DFT results

formula  space group  theory  remark  ΔH_f [eV atom⁻¹]  measured
tetragonal N1 Ru1 Zr1  P4/nmm  DFT (PBE)  doubtful: it includes the strain energy of another functional's geometry  0.09  -
tetragonal Al1 As1 In2 N2  I-4m2  PET-OMAD-S (machine-learned potential)  -  -0.29  -
orthorhombic Co1 Mo2 Ni1  Pmmm  SevenNet-0 (machine-learned potential)  -  -0.02  -
cubic Al6 Ca1  Pm-3m  MS2  doubtful: it includes the strain energy of another functional's geometry  0.39  -
tetragonal Hf1 N3 Nb1 Ti1  I4mm  r2SCAN meta-GGA  -  -1.66  -
rhombohedral Ga1 N2 Sc1  R-3m  DFT (PBEsol)  -  -1.10  -
cubic Mg3 Pb1 Se4  Pm-3m  DFT (PBEsol)  -  -0.98  -
cubic C4 Hf3 Ti1  Pm-3m  r2SCAN meta-GGA  doubtful: it includes the strain energy of another functional's geometry  -1.09  -
hexagonal lanthanum oxysulfide  P-3m1  r2SCAN meta-GGA  -  -3.52  formation enthalpy = -1724 kJ/mol (powder, average of compiled experimental values)
cubic Pd1 Si1 Zr1  F-43m  AM05  -  -0.82  -
tetragonal Ru2 Ta1 Ti1  P4/mmm  DFT-LDA  -  -0.52  -
3R-calcium disilicide  -  SCAN  doubtful: it includes the strain energy of another functional's geometry  -0.40  CaSi2 (C12, R-3m): formation enthalpy = -151 kJ/mol (298 K)
Ag2CuTi  P3m1  revPBE  doubtful: it includes the strain energy of another functional's geometry  0.15  -
CaCu5-type LaCu5  P6/mmm  DFT-LDA  -  -0.12  formation enthalpy = -75.7 kJ/mol (298 K)
TiZrN2  P-6m2  PET-MAD-S 1.6 (machine-learned potential)  -  -1.88  -
rhombohedral Al1 Ga1 Sb2  R3m  DFT (PBEsol)  -  -0.11  -